1. Pb3S2Se (Imm2, No. 44): HSE06@PBE calculated energy band gap 0.84 eV
2. HfZr2SiO8 (I-4), neutral O vacancy (4-fold site), 24-atom cell, from the pure elements: DFT (PBEsol) formation energy 5.85 eV
3. PbSi2Ge3 (Imm2, No. 44), (010) slab, 18.3 Å slab: DFT (PBE) electronic DOS in a window of about ±0.2 eV centered on the Fermi energy 0.170 states/eV per atom
4. ordered Mg0.5Cd0.5Cl2 (C2/m, No. 12), free-standing 2D crystal, layer count 1: PBEsol+D3(BJ) calculated energy band gap 4.09 eV
5. AlIn3BP5 (Cm, No. 8): DFT (PBE) (remark: doubtful: the cell and its end members may not have kept one structure) mixing energy relative to In4BP5 and Al4BP5 in the Cm structure 6.218 meV atom⁻¹
6. CoGa intermetallic, thin film exposing the (110) face, around 12 angstroms thick, outermost gallium swapped out for titanium: DFT (PBEsol) work function Φ 4.70 eV
7. NbBr4 (C2/m): vdW-DF-cx enthalpy of formation -1.47 eV per atom
8. ordered NaBr0.5Cl0.5 (P4/mmm, No. 123), (110) slab, 5.8 Å slab: PBE0@PBE EA 1.35 eV
9. Y2GaAlN4 (Cm): DFT (PBEsol) volume per atom 14.4 A^3/atom
10. ordered Cd0.2Zn0.8Se0.6Te0.4 (R3m, No. 160): PET-OMAD-S+D3(BJ) (machine-learned potential) volume per atom 24.7 A^3/atom
11. sodium strontium iridium oxide (NaSr3IrO6) (R-3c, No. 167): DFT (PBEsol) D_calc 6.277 g/cm³, mean nearest-neighbour (NN) spacing 2.166 angstrom, length of lattice vector a 9.558 angstrom, lattice constant c 11.52 angstrom, average distance from Na to its 6 nearest neighbors 2.366 angstrom; vs experiment: a = 9.636, c = 11.556 Å (diffraction)
12. bismuth sulfide (BiS2) (C2/m, No. 12), (001) slab, 22.0 Å slab: WC VBM depth below vacuum 4.90 eV